DFT results

We ran AM05 on monoclinic ZrNbTi2Si4 (space group #6) and found that its average DOS within approximately ±0.2 eV of the Fermi level is 0.458 states/eV per atom.

We ran rVV10 on monoclinic BiSbAlS4Cl (space group #8) and found that its lowest optical-branch frequency at the BZ center (negative for an imaginary mode) is 47.71 1/cm.

We ran DFT-PBEsol on RhPt5 (space group Cmmm) and found that its average DOS within approximately ±0.2 eV of the Fermi level is 1.819 states/eV per atom, its modulus of rigidity (Hill average) is 85.48 GPa, its modulus of elasticity (Hill average) is 233.5 GPa, its polycrystalline Poisson's ratio ν (Hill average) is 0.365, its longitudinal wave speed cL in a polycrystal is 4.469 km/s and its shear sound speed (polycrystalline) is 2.057 km/s.

We ran PET-OMat-S (machine-learned potential) on rhombohedral Ti2Nb2Ru (space group #166) and found that its mean atomic volume is 17 Å3/atom.

When Ti2InC (space group P63/mmc) (+2.4% biaxial strain in the (10-10) plane) is calculated with DFT-PBEsol, the average DOS within approximately ±0.2 eV of the Fermi level is 0.321 states/eV per atom, the strain-induced change in total energy is 15.67 meV/atom and the direction-averaged in-plane stress σip (positive for tension) is 6.790 GPa.

When hexagonal Y3CoAl3Si2 (space group #189) is calculated with DFT (LDA), the formation energy is -0.8 eV per atom.

When tetragonal Ti3Al5 (space group #123) is calculated with hybrid DFT (HSE06), the mean atomic volume is 16 Å3/atom.

When monoclinic K2Na3H5 (space group #12) is calculated with hybrid DFT (HSE06), the formation energy is -0.2 eV per atom.

We ran r2SCAN+D3(BJ) on ZrTeHI (space group R3m) and found that its harmonic average of the effective mass of holes over crystal directions is 0.668 m₀.

We ran DFT (r2SCAN) on monoclinic Ni8AgAu (space group #10) (remark: without LO-TO splitting) and found that its maximum zone-center phonon frequency (no LO-TO splitting) is 298 1/cm.

When monoclinic Sc2SnSe4 (space group #12) is calculated with DFT-PBEsol (remark: without LO-TO splitting), the maximum zone-center phonon frequency (no LO-TO splitting) is 272 1/cm.

We ran hybrid DFT (HSE06) on rhombohedral CdZn3Se4 (space group #160) ((11-20) in-plane biaxial strain of +2.4%) and found that its calculated band gap is 1.6 eV. Measurements on CdZn3Se4 (alloy, F-43m) find a band gap of 2.46 eV (film, 15 K, photoluminescence).

We ran PET-MAD-S 1.6 (machine-learned potential) on triclinic Ge4RuP4 (space group #1) ((001) in-plane biaxial strain of -3%) (remark: without LO-TO splitting) and found that its maximum zone-center phonon frequency (no LO-TO splitting) is 400 1/cm.

When orthorhombic AgBiSCl2 (space group #63) is calculated with DFT-PBEsol, the calculated band gap is 1.0 eV.

When tetragonal BaEu4Mg (space group #123) is calculated with DFT-PBEsol, the second-order elastic constant C13 is 12.99 GPa, the second-order elastic constant C33 is 22.19 GPa, the second-order elastic constant C44 is 17.27 GPa, the maximum site-projected spin moment is 7.303 μ_B, the polycrystalline Poisson's ratio ν (Hill average) is 0.214 and the longitudinal wave speed cL in a polycrystal is 2.377 km/s.

When tetragonal BaSrCl4 (space group #129) (m/n superlattice, m = 2, n = 2) is calculated with DFT (r2SCAN) (remark: doubtful), the harmonic average of the effective mass of holes over crystal directions is 1.274 m₀.

We ran DFT (r2SCAN) on orthorhombic CrNbC2 (space group #25) and found that its lowest optical-branch frequency at the BZ center (negative for an imaginary mode) is 212.2 1/cm.

We ran r2SCAN+rVV10 on MgPt5P (space group P4/mmm) and found that its average DOS within approximately ±0.2 eV of the Fermi level is 0.404 states/eV per atom.

When monoclinic MgZn3S2Se2 (space group #6) is calculated with hybrid DFT (HSE06), the calculated minimum direct energy gap is 2.878 eV.

We ran PET-MAD-S 1.6 (machine-learned potential) on TaS (space group R-3m) and found that its mean atomic volume is 16 Å3/atom.

When Sr3PdAl3Ge2 (space group P-62m) is calculated with MACE-MPA-0 (machine-learned potential), the modulus of rigidity (Hill average) is 26.30 GPa, the modulus of elasticity (Hill average) is 66.95 GPa, the second-order elastic constant C11 is 64.66 GPa, the second-order elastic constant C12 is 35.18 GPa, the second-order elastic constant C13 is 35.03 GPa and the second-order elastic constant C33 is 115.3 GPa.

When ScMn5 (space group F-43m) is calculated with PET-OMat-S (machine-learned potential) (remark: not the ground state; without LO-TO splitting), the maximum zone-center phonon frequency (no LO-TO splitting) is 322 1/cm.

We ran DFT (r2SCAN) on Al7P4As2Sb (space group R3m) and found that its electron effective mass is 0.34 m₀.

When YScAg4 (space group C2/m) is calculated with DFT-PBEsol, the Debye temperature from elastic constants is 273.7 K.